{"compound": "monoclinic SnBa2Te3", "space_group": "C2/c, #15", "method": "GGA-PBEsol", "computed smallest direct gap [eV]": 1.665}
{"compound": "CO2 phase III", "method": "vdW-DF3-opt2", "computed smallest direct gap [eV]": 6.795}
{"compound": "tetradymite-type Bi2Te2Se", "space_group": "R-3m, #166", "system": "uniaxial strain ε = +3% along [11-20]", "method": "PBE0", "computed smallest direct gap [eV]": 0.983, "measured": "Bi2Te2Se (R-3m): band gap = 0.3 eV (n-type)"}
{"compound": "triclinic Pb4Sr2O4BrCl3", "space_group": "P1, #1", "system": "ε_biax = -3% in the (001) plane, all other strains zero", "method": "HSE", "computed smallest direct gap [eV]": 3.296}
{"compound": "monoclinic Zn2Cd3STe4", "space_group": "Cm, #8", "method": "GGA-PBEsol", "computed smallest direct gap [eV]": 0.692}
{"compound": "tetragonal KHBr2", "space_group": "I4/mcm, #140", "system": "applied [001]–[100] shear of +1.5%", "method": "PBE0", "computed smallest direct gap [eV]": 6.174}
{"compound": "KBe2F5", "space_group": "C2", "system": "-0.5% uniaxial strain along [001]", "method": "HSE", "computed smallest direct gap [eV]": 9.500, "energy relative to the unstrained cell [meV/atom]": 0.120, "uniaxial stress, positive in tension [GPa]": -0.122}
{"compound": "orthorhombic GaScYN3", "space_group": "Imm2, #44", "system": "at p = 2.5 GPa", "method": "DFT-LDA", "computed smallest direct gap [eV]": 1.503}
{"compound": "trigonal ordered In0.5Ga0.5P", "space_group": "P3m1, #156", "system": "(0001)-plane biaxial strain: +1.5%", "method": "r²SCAN", "computed smallest direct gap [eV]": 0.705, "measured": "unstrained In0.5Ga0.5P (alloy, F-43m): band gap = 1.9 eV (298 K, direct, random alloy (disordered Ga/In))"}
{"compound": "orthorhombic ordered CdS0.5Se0.5", "space_group": "Pmmn, #59", "method": "r²SCAN", "computed smallest direct gap [eV]": 0.372}
{"compound": "Au2GeSe3", "space_group": "Cmc21", "system": "+1.5% biaxial strain in the (100) plane", "method": "rVV10", "computed smallest direct gap [eV]": 1.017}
{"compound": "tetragonal BaLi2SiO4", "space_group": "I-42m, #121", "system": "(100)-plane biaxial strain: -1%", "method": "r²SCAN", "computed smallest direct gap [eV]": 5.569}
{"compound": "trigonal BiInRbH", "space_group": "P3m1, #156", "system": "same cell size and shape as RbGaBiH", "method": "MS2", "computed smallest direct gap [eV]": 0.455}
{"compound": "rhombohedral MgRbK3P2", "space_group": "R3m, #160", "system": "same cell size and shape as K3RbCdP2", "method": "HSE", "computed smallest direct gap [eV]": 1.285}
{"compound": "rhombohedral Zn4MgS3Te2", "space_group": "R3m, #160", "method": "HSE", "computed smallest direct gap [eV]": 1.302}
{"compound": "triclinic C6H16B2Cl4N2", "space_group": "P-1, #2", "system": "ε_biax = +4.5% in the (001) plane, all other strains zero", "method": "r2SCAN+D3(BJ)-ATM", "computed smallest direct gap [eV]": 6.460}
{"compound": "SiS2", "space_group": "I-42d", "system": "at 6 GPa", "method": "HSE", "computed smallest direct gap [eV]": 3.423, "hole mass (harmonic mean over directions) [m_e]": 0.948}
{"compound": "C10H9IN2O", "space_group": "P-1", "method": "HSE06+D3", "computed smallest direct gap [eV]": 3.990}
{"compound": "tetragonal Cu4CaSrO4", "space_group": "I-4m2, #119", "method": "HSE", "computed smallest direct gap [eV]": 3.018, "hole mass (harmonic mean over directions) [m_e]": 3.545}
{"compound": "BaMnCO3F2", "space_group": "P63/m", "system": "spins alternating (0001) planes", "method": "PBE0-1/3", "computed smallest direct gap [eV]": 7.630, "largest spin moment on one atom [μB]": 4.380}
{"compound": "cubic TaBiCa2O6", "space_group": "Fm-3m, #225", "method": "TPSS", "computed smallest direct gap [eV]": 1.991}
{"compound": "rhombohedral Ti3La4O12", "space_group": "R-3, #148", "system": "(11-20)-plane biaxial strain: -3%", "method": "HSE", "computed smallest direct gap [eV]": 4.262, "measured": "unstrained Ti3La4O12 (R-3): band gap = 3.95 eV (powder, diffuse reflectance onset)"}
{"compound": "Ba2In2O5", "space_group": "Ima2", "system": "+2% uniaxial strain along [010]", "method": "DSH", "computed smallest direct gap [eV]": 3.123, "measured": "Ba2In2O5 (Ima2): optical gap = 2.94 eV (at an unstated temperature, by diffuse reflectance spectroscopy, on a polycrystal)"}
{"compound": "rhombohedral Ag8SF6", "space_group": "R-3, #148", "method": "HSE", "computed smallest direct gap [eV]": 1.322}
{"compound": "Na3ClI2", "space_group": "Imm2", "method": "N12-SX", "computed smallest direct gap [eV]": 4.586}
{"compound": "ZnIn3AsTe4", "space_group": "P1", "method": "r2SCANh", "computed smallest direct gap [eV]": 1.493}
{"compound": "monoclinic RuO4", "space_group": "C2/c, #15", "system": "at p = 1 GPa", "method": "SCAN", "computed smallest direct gap [eV]": 2.858}
{"compound": "Ga4SiC4", "space_group": "P63mc", "system": "on the lattice of Al4SiC4", "method": "HSE", "computed smallest direct gap [eV]": 3.199}
{"compound": "monoclinic La4Mg4N4SO3", "space_group": "Cm, #8", "method": "GGA-PBEsol", "computed smallest direct gap [eV]": 0.848}
{"compound": "Rb2InBiBr6", "space_group": "Fm-3m", "method": "r²SCAN", "computed smallest direct gap [eV]": 0.749}
{"compound": "monoclinic SnGeSSe", "space_group": "P21/m, #11", "system": "ε_biax = +2% in the (001) plane, all other strains zero", "method": "B3LYP", "computed smallest direct gap [eV]": 2.334}
{"compound": "rhombohedral ZnCaGe2O6", "space_group": "R-3, #148", "method": "DSH", "computed smallest direct gap [eV]": 7.259}